Simulation summary

Crystal & Space group & Case & Method & Atomic volume [Å³ per atom] & observed \\
\hline
monoclinic Ag$_{3}$P$_{11}$ & Cm, #8 & pressure: 1.5 GPa & PET-OMAD-S (machine-learned potential) & 19 & Ag3P11 (Cm) at ambient pressure: volume 20.31 Å³/atom (diffraction) \\
orthorhombic NiIr$_{5}$ & Cmmm, #65 & - & DFT (r2SCAN) & 14 & - \\
Sb3S2 & I4/mmm & - & r2SCAN+rVV10 & 24 & - \\
orthorhombic NbAu$_{3}$ & Pmmn, #59 & - & vdW-DF2 & 20 & - \\